Simulation summary

1. Li2TiF6 (P42/mnm), -3% biaxial strain in the (001) plane: DFT (PBEsol) lattice constant a 4.502 Å, lattice constant c 9.082 Å, density 3.170 g/cm³, mean distance to the nearest neighbour 1.882 Å, shortest distance from Ti to its first shell of neighbours 1.860 Å, longest distance from Ti to its first shell of neighbours 1.872 Å [observed: unstrained Li2TiF6 (P42/mnm): a = 4.63, c = 8.935 Å (diffraction)]
2. TaMoCo4Ni2 (Amm2): DFT (PBE) theoretical band gap 0.00 eV
3. InBP2 (P-4m2): HSE06@PBE theoretical band gap 0.80 eV
4. WMoS2Se2 (P3m1), +1% biaxial strain in the (0001) plane: optB88-vdW hole mass (harmonic mean over directions) 0.711 m_e
5. InGaAsSb (Pmm2), -1.5% biaxial strain in the (001) plane: DFT (PBEsol) lattice constant a 4.226 Å, lattice constant b 4.260 Å, lattice constant c 6.208 Å, density 5.665 g/cm³, mean distance to the nearest neighbour 2.569 Å, shortest distance from As to its first shell of neighbours 2.513 Å
6. W3Re (Immm), +3% uniaxial strain along [001]: EAM (force field) volume 15.4 Å³/atom
7. RuCo2NiSi8 (R3m), -1% uniaxial strain along [0001]: MACE-MPA-0 (machine-learned potential) volume 13.6 Å³/atom
8. KMnAs (P4/nmm): PET-OMat-S (machine-learned potential) volume 26.4 Å³/atom